Q: What does r²SCAN+D3(BJ) give for monoclinic Al2S3 (#12) (-1% equibiaxial strain in (001)) (remark: without LO-TO splitting)?
A: The highest phonon wavenumber at q = 0 (without LO–TO splitting) is 557 cm-1.

Q: What does PET-OMat-S (machine-learned potential) give for LaRh2PtB (P4/mmm) (remark: without LO-TO splitting)?
A: The highest phonon wavenumber at q = 0 (without LO–TO splitting) is 535 cm-1.

Task: estimate the N12 result for Cu2ZnSnS4 (I-42m) (+2.25% uniaxial strain along [100], other dimensions held) (remark: without LO-TO splitting).
Answer: highest phonon wavenumber at q = 0 (without LO–TO splitting) 339 cm-1
Experiment gives unstrained Cu2ZnSnS4 (I-4) a highest zone-centre phonon of 352 cm⁻¹ (single crystal, polarised Raman scattering).

Task: estimate the r²SCAN+D3(BJ) result for rhombohedral VS2 (#160) (-1.2% [1-100] uniaxial strain) (remark: without LO-TO splitting).
Answer: highest phonon wavenumber at q = 0 (without LO–TO splitting) 446 cm-1
When unstrained VS2 (P-3m1) is measured, the highest zone-centre phonon is 390 cm⁻¹ (powder, 5 K, far-infrared absorption in a CsI pellet).

Q: What does hybrid DFT (HSE06) give for B2 KH (-1.2% equibiaxial strain in (001)) (remark: without LO-TO splitting)?
A: The highest phonon wavenumber at q = 0 (without LO–TO splitting) is 422 cm-1.

Task: estimate the MACE-MPA-0 (machine-learned potential) result for tetragonal AuInPd2 (#99) (remark: without LO-TO splitting).
Answer: highest phonon wavenumber at q = 0 (without LO–TO splitting) 152 cm-1

Task: estimate the DFT (PBEsol) result for hexagonal NaAgLiSb (#186) (-0.5% equibiaxial strain in (0001)) (remark: without LO-TO splitting).
Answer: highest phonon wavenumber at q = 0 (without LO–TO splitting) 341 cm-1

Q: What does PET-OMAD-S (machine-learned potential) give for Cs2KInBr4 (P2/m) (remark: without LO-TO splitting)?
A: The highest phonon wavenumber at q = 0 (without LO–TO splitting) is 112 cm-1.